First-principles data

When C12H8O4S4 (C2221) (+2.4% biaxial strain in the (001) plane, other dimensions held) is calculated with TASK, the calculated band gap is 2.08 eV.
We ran DFT (r2SCAN) on Pt7Ge (Fm-3m) (-1% uniaxial strain along [110]) and found that its ρ_calc is 19.55 g/cc, its mean nearest-neighbour distance is 2.759 Å, its smallest first-neighbour distance of germanium is 2.759 Å, its maximum distance from Ge to its first-shell neighbors is 2.799 Å and its mean transverse strain ε_trans is 0.407 %.
We ran DFT-PBEsol on Pd7LuCa2P3 (I-4m2) and found that its formation energy per atom is -0.97 eV atom⁻¹.
When C8H8OS2 (P-1) is calculated with HISS (remark: doubtful: the cell may not be fully relaxed), the calculated band gap is 3.02 eV.
We ran r2SCAN+D3(BJ)-ATM on C20H14N2 (P-1) (1 GPa) and found that its orientationally averaged effective hole mass (harmonic average) is 2.761 m_e.
When Au2MgCaSi2 (P-3m1) is calculated with vdW-DF-C09, the density of states within about 0.2 eV of the Fermi energy is 0.331 states/eV per atom.
When Ti2WAl3 (Cmmm) is calculated with RPA@r2SCAN, the formation energy per atom is -0.27 eV atom⁻¹.
We ran DD-PBE0 on hexagonal tungsten trioxide (P6/mmm) ([1-100]–[0001] shear strain: +3.38%) and found that its calculated band gap is 1.49 eV. In the lab, WO3 (P6/mmm) shows a band gap of 2.81 eV (nanostructure, UV-vis diffuse reflectance).